We ran DFT (PBE) on an isolated sheet of Ga1 In5 Se6 (remark: doubtful) and found that its ionization energy is 5.87 eV.

When boron incorporated on the carbon sublattice in vanadium aluminium carbide MAX phase (space group P63/mmc, #194) (1 in every 8 substituted) is calculated with r²SCAN+D3(BJ)-ATM, the substitution energy is 0.83 eV.

When a neutral silicon vacancy in zinc orthosilicate phase II (28-atom simulation cell) is calculated with DFT-LDA, the net spin moment of the cell is 4 μB and the largest spin moment on one atom is 0.846 μB.

We ran HSE06@PBE on the (10-10) surface of 4H-SiC (space group P63mc) (5.3 Å film, hydrogen-capped) and found that its electron affinity is 1.52 eV.

When a neutral oxygen interstitial in C1 Hf1 N1 Zr1 (space group R3m, #160) (28-atom supercell, referenced to the pure elements) is calculated with DFT (PBE), the defect formation energy is -0.24 eV.

When Mo2 Se8 Ta1 W1 (space group Pmm2, #25) is calculated with DFT-LDA (remark: doubtful), the density of states within about 0.4 eV of the Fermi level is 0.270 states/eV per atom.

We ran DFT (PBE) on the (11-20) lanthanum yttriate surface (space group P-3m1, #164) (t_film = 3.8 Å) (remark: doubtful: it includes the strain energy of another functional's geometry) and found that its surface energy is 0.98 J/m2.

When the (11-20) wurtzite gallium(III) phosphide surface (space group P63mc, #186) (t_film = 9.7 Å) is calculated with HSE06@PBE, the calculated smallest direct gap is 2.555 eV. When GaP (wurtzite, P63mc) is measured, the band gap is 2.13 eV (nanostructure, 4 K).

We ran HSE06@PBE on the (001) Ge1 O4 Si1 surface (space group P-421m, #113) (t_film = 11.2 Å) and found that its ionization energy is 7.80 eV.

When H4 Na1 O5 P1 (space group P21/m, #11) is calculated with DFT (PBEsol), the mean distance from P to its 4 nearest neighbours is 1.555 Å.

We ran Stillinger-Weber (force field) on Cd2 S3 Te2 Zn3 (space group R3m, #160) and found that its shear modulus (Hill average) is 33.13 GPa, its Young's modulus (Hill average) is 87.39 GPa, its elastic constant C11 is 139.9 GPa, its elastic constant C12 is 65.95 GPa, its elastic constant C13 is 50.38 GPa and its elastic constant C33 is 117.0 GPa.

We ran r²SCAN+rVV10 on Sn3SiS8 (space group C2) (remark: doubtful: it includes the strain energy of another functional's geometry) and found that its energy of formation is -0.51 eV/atom.

When C6 Ge1 Pb3 Si2 (space group P31m, #157) is calculated with r2SCAN meta-GGA, the energy of formation is 0.84 eV/atom.

We ran PW91 on Al2 As3 Ga2 Sb1 (space group Cm, #8) and found that its mean electron mass is 0.05 m_e.

We ran MACE-MPA-0 (machine-learned potential) on vanadium incorporated on the tantalum sublattice in C3 Nb3 Ta1 (space group R3m, #160) (1 in every 4 substituted) and found that its substitution energy is 0.24 eV.

When silicon monophosphide (space group C2/m, #12) is calculated with rVV10, the volume is 20.9 Å³/atom. Experimentally, SiP (Cmc21) has a volume of 20.64 Å³/atom (293 K, diffraction).

When HfZr2N3 (space group P-3m1) is calculated with PET-OMAD-S (machine-learned potential), the bulk modulus is 251 GPa.

We ran r2SCAN meta-GGA on Ag1 Li4 Na3 S4 (space group P-43m, #215) (remark: doubtful: it includes the strain energy of another functional's geometry) and found that its energy of formation is -1.19 eV/atom.

When vanadium incorporated on the molybdenum sublattice (site 1 of 2) in Mo2 N5 Nb2 Ti1 (space group P3m1, #156) (doped with 16.7% vanadium) is calculated with DFT (PBE), the lattice constant a is 2.907 Å, the lattice constant c is 14.09 Å, the mean distance from the doped site to its 6 nearest neighbours is 2.145 Å and the change in volume per atom is -1.003 %.

When the (100) CaBe2Ge2-type LaNi2As2 surface (t_film = 6.4 Å) is calculated with DFT (PBE), the density of states within about 0.2 eV of the Fermi level is 0.689 states/eV per atom.

We ran DFT-LDA on iron incorporated on the tungsten sublattice (site 1 of 2) in Mo1 S8 V1 W2 (space group Pmm2, #25) (1 in every 4 substituted) and found that its substitution energy is 2.46 eV.

When Cd3 Mg1 S2 Te2 (space group R3m, #160) is calculated with PET-OMAD-S (machine-learned potential) (remark: without LO-TO splitting), the top optical phonon is 356 cm-1.

We ran DFT (PBEsol) on the (110) Au2 Mn1 surface (space group I4/mmm, #139) (t_film = 9.4 Å) and found that its surface energy is 1.23 J/m2.

We ran DFT (PBEsol) on silver incorporated on the mercury sublattice (site 1 of 2) in Hg1 S2 Zn1 (space group P3m1, #156) (1 in every 8 substituted) and found that its substitution energy is 0.53 eV.

We ran PET-MAD-S 1.6+D3(BJ) (machine-learned potential) on Ba3 F8 Sr1 (space group Pm-3m, #221) and found that its bulk modulus is 65 GPa.

We ran PBE+D3(BJ) on Hf1 S1 Se1 (space group P-6m2, #187) (remark: doubtful: the average over energy may be far from the value at the Fermi level itself, and can even change the other way) and found that its density of states within about 0.4 eV of the Fermi level is 0.223 states/eV per atom.

We ran PET-OMat-S (machine-learned potential) on the (001) Ag1 Mg2 Sn2 surface (space group I41/amd, #141) (t_film = 10.5 Å) and found that its surface energy is 0.55 J/m2.

When the (11-20) elemental mercury surface (space group P6/mmm, #191) (t_film = 8.4 Å) is calculated with DFT (PBE), the work function is 3.88 eV. Measurements on Hg (solid, R-3m) find a work function of 4.49 eV.

We ran PBE0@PBE on the (11-20) Al1 Ga1 P2 surface (space group P3m1, #156) (t_film = 9.7 Å) and found that its ionization energy is 6.43 eV.

We ran PET-OMat-S (machine-learned potential) on strontium incorporated on the barium sublattice in Ba2 O6 Ti1 Zr1 (space group Fm-3m, #225) (1 in every 8 substituted) and found that its substitution energy is -0.08 eV.

We ran DFT (PBE) on hafnium incorporated on the titanium sublattice in N2 Ti1 Zr1 (space group P-6m2, #187) (doped with 25% hafnium) and found that its density of states within about 0.4 eV of the Fermi level is 0.300 states/eV per atom.

When a neutral Zn vacancy in ZnSnN2 (space group R3m) (28-atom cell) is calculated with DFT (PBE) (remark: doubtful), the net spin moment of the cell is 1.926 μB.